Calculated properties

At the vdW-DF-cx level, a sheet of Pb2SSe (+1% uniaxial strain along a shortest lattice vector) (remark: doubtful) shows an IP of 4.4 eV. At the HSE06 level, Ba2 O6 Ti1 Zr1 [P4mm] shows a theoretical minimum direct energy gap of 4.025 eV. At the GGA-PBEsol level, cubic cadmium(II) selenide [F-43m] ((001) biaxial strain, ε = +2%) shows a volume per atom of 28 Å^3/atom. Experiment gives unstrained CdSe (P63mc) a volume of 28.05 Å³/atom (diffraction). At the r²SCAN level, O5 Se2 Ti2 Y2 [I4/mmm] (at 4 gigapascals) shows a harmonic mean of the directional hole effective masses of 0.558 m₀. At the PBE+D3(BJ) level, As1 I1 Zn2 [R3m] shows an average electron effective mass of 0.09 m₀. According to GGA-PBEsol, PtPdNi2Si4 [Pm] (+1.5% uniaxial strain along [010]) has a longest Si–neighbour distance in the first coordination sphere of 2.751 angstrom and a mean transverse normal strain of -0.572 %. According to HSE06, a sheet of SnGeSe2 (remark: doubtful) has an E<sub>vac</sub> − E<sub>CBM</sub> of 3.1 eV. According to SevenNet-0 (machine-learned potential), akimotoite (magnesium metasilicate) has a ΔE relative to Imm2 of -130.4 meV atom⁻¹. At the GGA-PBEsol level, MoTi2NbN4 [P2/m] shows an avg. NN distance at the Mo site (6 neighbors) of 2.180 angstrom. At the PBE0@PBE level, GaAl2P2As [Cm] shows a theoretical minimum direct energy gap of 2.954 eV. According to PW91, I4 Li1 Na3 [P-43m] has a K<sub>0</sub> of 12 GPa. According to PET-OMAD-S (machine-learned potential), Al1 As7 Ga6 [R3m] (-1.5% uniaxial deformation along [1-100]) has a strain energy of 1.557 meV atom⁻¹ and a uniaxial normal stress (compression negative) of -1.466 GPa.